Computed values

moncheite (PtTe2) / r2SCAN meta-GGA / E_f: -0.4 eV atom⁻¹; vs measured: formation enthalpy -81 kJ/mol, or -0.28 eV/atom (powder, 298.15 K, calorimetry)
monoclinic Y4C7 [P21/c, no. 14] / r2SCAN meta-GGA / E_f: -0.5 eV atom⁻¹
tetragonal Ru3Hf5 [P4/mmm, no. 123] / r2SCAN meta-GGA / E_f: -0.6 eV atom⁻¹
monoclinic Zn2Na2Se3 [C2/c, no. 15] / r2SCAN meta-GGA / E_f: -1.0 eV atom⁻¹
tetragonal CoSc4As [P4/nbm, no. 125] / r2SCAN meta-GGA / E_f: -0.5 eV atom⁻¹
tetragonal CuAg2PS4 [I-4, no. 82] / HSE06 hybrid DFT / E_f: -0.3 eV atom⁻¹
Be15CdSi16As16P16 [P1] / r2SCANh / E_f: -0.4 eV atom⁻¹
orthorhombic MnK2Se2 [Ibam, no. 72] / r2SCAN meta-GGA / E_f: -1.3 eV atom⁻¹
CuAu-I-type Ga2SbAs / HSE06 hybrid DFT / E_f: -0.3 eV atom⁻¹
rhombohedral Ca2NCl [R-3m, no. 166] / HSE06 hybrid DFT / E_f: -1.6 eV atom⁻¹
triclinic SnPt17La27 [P1, no. 1] / r2SCAN meta-GGA / E_f: -1.0 eV atom⁻¹
orthorhombic BiTi3 [Cmcm, no. 63], spin polarization neglected / r2SCAN meta-GGA / E_f: -0.1 eV atom⁻¹
monoclinic Sc2BaF8 [C2/m, no. 12] / r2SCAN meta-GGA / E_f: -4.3 eV atom⁻¹
tetragonal Ga8In7VSb16 [I-42m, no. 121] / r2SCAN+rVV10 / E_f: -0.2 eV atom⁻¹
monoclinic Sn8CdPb7Te16 [Cm, no. 8] / HSEsol / E_f: -0.3 eV atom⁻¹
orthorhombic TiTe5 [Cmcm, no. 63] / DFT-LDA / E_f: -0.4 eV atom⁻¹